| compound | space group | system | functional | remark | result | expt. |
|---|---|---|---|---|---|---|
| CoPt4 | I4/mmm | - | SOGGA | - | density of states within about 0.4 eV of the Fermi energy 1.285 states/eV per atom; spin polarization ratio near the Fermi energy -18.35 %; highest spin moment of any atom 1.993 Bohr magnetons | - |
| AgCu4Sn | F-43m | - | LDA (VWN) | - | density of states within about 0.4 eV of the Fermi energy 0.369 states/eV per atom | - |
| Hf2MoPtSi2 | Pmc2_1 | substitutional Ga impurity at the Si site (Ga_{Si}) (site 1 of 2), substituted fraction x = 1/8 | DFT (r2SCAN) | - | density of states within about 0.4 eV of the Fermi energy 0.595 states/eV per atom | - |
| Ir2O2F3 | C2/c | - | DFT (PBEsol) | - | density of states within about 0.4 eV of the Fermi energy 0.414 states/eV per atom; VRH shear modulus G 54.03 GPa; Hill Young's modulus EH 144.0 GPa; Voigt-Reuss-Hill Poisson ratio ν_VRH 0.333; speed of sound (longitudinal, polycrystalline) 4.642 km/s; transverse acoustic velocity vT in polycrystalline form 2.324 km/s | - |
| MgSc3S | Pm-3m | - | hybrid DFT (HSE06) | - | density of states within about 0.4 eV of the Fermi energy 0.579 states/eV per atom | - |
| ZrCu6Ga6 | Immm | substitutional Mn impurity at the Cu site (Mn_{Cu}) (site 1 of 2), doped with 16.7% manganese | TPSS | - | density of states within about 0.4 eV of the Fermi energy 0.404 states/eV per atom; spin polarization ratio near the Fermi energy -21.92 %; net magnetic moment of the simulation cell (spin only) 3.179 Bohr magnetons; highest spin moment of any atom 2.975 Bohr magnetons | - |
| La2Ir4ZnGe3 | P-4m2 | - | r2SCAN+rVV10 | - | density of states within about 0.4 eV of the Fermi energy 0.510 states/eV per atom | - |
| CaMgNiGe2 | I-4m2 | - | r2SCAN+SOC | - | density of states within about 0.4 eV of the Fermi energy 0.471 states/eV per atom | - |
| Nb2W2S5Se3 | Pm | substitutional Cl impurity at the S site (Cl_{S}) (site 2 of 5), substituted fraction x = 1/10 | rVV10 | - | density of states within about 0.4 eV of the Fermi energy 0.463 states/eV per atom | - |
| UAsS | I4/mmm | - | rVV10 | - | density of states within about 0.4 eV of the Fermi energy 1.505 states/eV per atom; spin polarization ratio near the Fermi energy 71.14 %; highest spin moment of any atom 1.851 Bohr magnetons | UAsS (P4/nmm): ordered moment = 1.24 μB (for U, 4 K, neutron powder diffraction) |
| La2RhIn8 | P4/mmm | substitutional Ag impurity at the In site (Ag_{In}) (site 2 of 3), doped with 12.5% silver | HSEsol | doubtful: the average over energy may be far from the value at the Fermi level itself, and can even change the other way | density of states within about 0.4 eV of the Fermi energy 0.332 states/eV per atom | - |
| Zr6AlCrO2 | Amm2 | - | vdW-DF3-opt1 | - | density of states within about 0.4 eV of the Fermi energy 0.740 states/eV per atom | - |
| fluorite-type PtSn2 | Fm-3m | - | DFT (r2SCAN) | - | density of states within about 0.4 eV of the Fermi energy 0.324 states/eV per atom | - |
| VZn5Pt3 | Imm2 | - | HISS | doubtful: the cell isn't fully relaxed | density of states within about 0.4 eV of the Fermi energy 0.263 states/eV per atom; spin polarization ratio near the Fermi energy 2.40 %; highest spin moment of any atom 2.528 Bohr magnetons; mixing enthalpy with respect to I4/mmm VZn8 and I4/mmm VPt8 -482.9 meV per atom | - |
| Hf4InN3 | P6_3/mmc | substitutional C impurity at the N site (C_{N}) (site 2 of 2), substituted fraction x = 1/18 | r2SCAN+D3(BJ)-ATM | - | density of states within about 0.4 eV of the Fermi energy 0.220 states/eV per atom | - |
| MnFe3N4 | I-42m | neutral antisite Fe on the Mn sublattice (Fe_{Mn}), 32 atoms per supercell | DFT (r2SCAN) | - | density of states within about 0.4 eV of the Fermi energy 0.692 states/eV per atom | - |